First-principles data

Task: estimate the DFT (PBEsol) result for TaPt2Ag in P4/mmm (on the lattice of HfPt2Ag).
Answer: calculated bandgap 0.00 eV

Q: What does HSE06 hybrid DFT give for Ga2In2Sb3As in P3m1?
A: The calculated bandgap is 0.00 eV.

Q: What does DFT (PBEsol) give for ferroelectric NbLiO3 ((0001) in-plane biaxial strain of +1%, no out-of-plane cell relaxation)?
A: The calculated bandgap is 3.43 eV.
As measured, unstrained NbLiO3 (R3c) has a band gap of 3.88 eV (UV absorption edge).

Q: What does HSE06 hybrid DFT give for Sr2Pd2Mn2SiGe3 in C2?
A: The calculated bandgap is 0.00 eV.